Q: What does SCAN give for MgP2 (space group I4122)?
A: The volume is 21.5 Å³/atom.

Q: What does rVV10 give for GeMgS2 (space group P6_3mc)?
A: The volume is 23.4 Å³/atom.

Q: What does r²SCAN+rVV10 give for h-boron nitride (space group P6_3/mmc)?
A: The volume is 8.8 Å³/atom.
Experiment gives it a volume of 9.04 Å³/atom (diffraction).

Q: What does HSE06 hybrid DFT give for GeSi4Sn (space group P3m1)?
A: The volume is 22.8 Å³/atom.

Task: estimate the r2SCAN meta-GGA result for SrZnO2 (strontium zinc oxide) (space group R-3m) ((0001) in-plane biaxial strain of +1.2%).
Answer: volume 19.2 Å³/atom
In the lab, unstrained SrZnO2 (Pnma) shows a volume of 13.90 Å³/atom (diffraction).

Task: estimate the PET-OMat-S (machine-learned potential) result for As2BGa2N (space group Cm).
Answer: volume 16.2 Å³/atom

Q: What does MACE-MPA-0 (machine-learned potential) give for Pb2SnS2Te (space group P-3m1) (at 4 GPa)?
A: The volume is 26.9 Å³/atom.

Q: What does MACE-MPA-0 (machine-learned potential) give for C4TiV3 (space group Cmmm)?
A: The volume is 9.2 Å³/atom.

Q: What does HSE06 hybrid DFT give for AsGeLa2Pd2 (space group P-6m2) (under an applied pressure of 2 GPa)?
A: The volume is 22.3 Å³/atom.

Q: What does r2SCAN meta-GGA give for Br2Cl4Cs2Se (space group I4/mmm) ((001) in-plane biaxial strain of -1.5%)?
A: The volume is 32.3 Å³/atom.

Task: estimate the r2SCAN meta-GGA result for ordered Cd0.5Zn0.5S (space group Pmn2_1).
Answer: volume 22.3 Å³/atom

Task: estimate the DFT-LDA result for Al3As2In3Sb4 (space group P3m1).
Answer: volume 29.0 Å³/atom

Task: estimate the HISS+SOC result for MgPdSi2Sr (space group I-4m2).
Answer: volume 19.7 Å³/atom

Task: estimate the HISS result for SrHfPdAs2 (space group I-4m2).
Answer: volume 23.0 Å³/atom

Q: What does DFT (PBEsol) give for GeNiTi (space group Pnma)?
A: The volume is 13.5 Å³/atom.

Task: estimate the OFR2 result for MgHgTe2 (space group Pmn21) (at 1 GPa).
Answer: volume 33.0 Å³/atom

Task: estimate the HSE12s result for B2CoLaRu (space group I-4m2).
Answer: volume 14.5 Å³/atom

Q: What does PET-MAD-S 1.6 (machine-learned potential) give for MgCd3S2Se2 (space group R3m)?
A: The volume is 20.9 Å³/atom.

Task: estimate the PET-MAD-S 1.6 (machine-learned potential) result for Cu4SSe7Sn2Zn2 (space group P1) (under an applied pressure of 1.5 GPa).
Answer: volume 22.2 Å³/atom

Q: What does SevenNet-0 (machine-learned potential) give for Nb2AgC (space group R-3m)?
A: The volume is 15.9 Å³/atom.

Task: estimate the DFT (PBEsol) result for Heusler Co2GaMn (+1.6% uniaxial strain parallel to [110]).
Answer: volume 11.2 Å³/atom

Task: estimate the SOGGA result for Al2Hg (space group Fm-3m).
Answer: volume 20.0 Å³/atom

Q: What does DFT (PBEsol) give for CsNbO3 (space group R3m)?
A: The volume is 14.8 Å³/atom.
Experiment gives CsNbO3 (P21/c) a volume of 18.67 Å³/atom (diffraction).

Q: What does mBEEF give for zincblende gallium antimonide (space group F-43m)?
A: The volume is 29.2 Å³/atom.